First-principles data

Compound; Space group; System; Functional; Remark; Result; observed
Ag4Sn2S2TeSe3; P1, No. 1; -; GGA-PBEsol; -; "transverse speed of sound in a polycrystal 1.516 km/s; elastic Debye temperature 171.0 K"; -
Ca2TeF2; Fmmm; -; GGA-PBEsol; doubtful: it relaxed to a cell whose proportions differ from the given one's by over 8%; volume 19.0 Å³/atom; -
YNi2SiP; I4mm, No. 107; -; GGA-PBEsol; without LO-TO splitting; top optical phonon 419 cm-1; -
Y2Pt2In; Immm, No. 71; -; HSE; -; "density of states within about 0.2 eV of the Fermi level 0.419 states/eV per atom; shear modulus (Hill average) 40.66 GPa; Young's modulus (Hill average) 108.8 GPa; Poisson's ratio (Hill average) 0.338; longitudinal speed of sound in a polycrystal 4.004 km/s; transverse speed of sound in a polycrystal 1.983 km/s"; -
PdNiP; P-62m, No. 189; -; SevenNet-l3i5 (machine-learned potential); -; volume 12.7 Å³/atom; -
SbGa3P4; P3m1, No. 156; -; GGA-PBEsol; without LO-TO splitting; top optical phonon 364 cm-1; -
L12 PdCu3; Pm-3m, No. 221; -; GGA-PBEsol; -; "density of states within about 0.2 eV of the Fermi level 0.385 states/eV per atom; mean Fermi velocity 6.891 10⁵ m/s"; -
CoTe5; P2/m, No. 10; -; HISS; doubtful: it relaxed to a cell whose proportions differ from the given one's by over 8%; computed band gap 0.00 eV; -
Hf2IrPtCu2Al2; P-4m2; -; GGA-PBEsol; -; "lowest optical phonon at the zone centre (negative if imaginary) 32.57 cm⁻¹; resistivity from phonons at 300 K (in the basal plane) 94.78 μΩ cm; resistivity from phonons at 300 K (along c) 95.19 μΩ cm; electron-phonon coupling constant λ 1.156; electrons' mean free path at 300 K 1.826 nm"; -
Li2RaPbSe4; I-42m; -; r²SCAN; -; energy of formation -1.23 eV/atom; -
ScTiAu2; P4/mmm, No. 123; -; r²SCAN; -; volume 18.3 Å³/atom; -
K3SbS3; R3m, No. 160; -; GGA-PBEsol; -; bulk modulus 15 GPa; -
ZrTiSi; I4/mmm, No. 139; -; GGA-PBEsol; doubtful; "Drude plasma energy (mean over directions) 3.966 eV; Drude plasma energy (along c) 3.971 eV"; -
FeCN2; P-6m2, No. 187; -; LDA; -; net moment 0.00 μB/atom; -
CrTiSi3C5; P3m1, No. 156; (0001)-plane biaxial strain: +0.5%; CHGNet 0.3.0 (machine-learned potential); without LO-TO splitting; top optical phonon 785 cm-1; -
ReO3-type WO3; -; [001], [110] shear strain component = +2.25%; HISS+SOC; -; "computed smallest direct gap 3.204 eV; energy relative to the unstrained cell 1.762 meV/atom; shear stress 1.885 GPa"; unstrained WO3 (P21/c): smallest direct gap = 3.5 eV (direct optical gap, photoelectrochemical)
Li2TiN2; P-3m1, No. 164; -; r²SCAN; -; volume 8.8 Å³/atom; -
Al2O3; R-3, No. 148; -; LAK; -; volume 9.0 Å³/atom; Al2O3 (R-3c): volume = 8.47 Å³/atom (diffraction)
AlPt; Pmma; -; MACE-MPA-0 (machine-learned potential); -; energy of formation -0.95 eV/atom; AlPt (P213): formation enthalpy = -47.95 kcal/mol (298 K)
Mg4SnSe2Te3; R3m, No. 160; -; HISS+SOC; -; computed smallest direct gap 1.722 eV; -
Al2B4As5P; Cm, No. 8; -; HSE; -; "mean distance from As to its 3 nearest neighbours 2.177 Å; mean distance from P to its 3 nearest neighbours 2.048 Å"; -
BaCdSn; P63/mmc, No. 194; -; PBEsol+SOC; -; density of states within about 0.2 eV of the Fermi level 0.225 states/eV per atom; -
BaSrBiSbO6; Cm; -; HSE; -; "mean distance from Ba to its 5 nearest neighbours 2.742 Å; mean distance from Sr to its 5 nearest neighbours 2.612 Å"; -
V4CuRe3As4; I4mm, No. 107; -; PET-MAD-S 1.6 (machine-learned potential); doubtful: the cell and its end members may not have kept one structure; energy of mixing from VCuAs and VReAs in the P4/nmm structure 15.63 meV/atom; -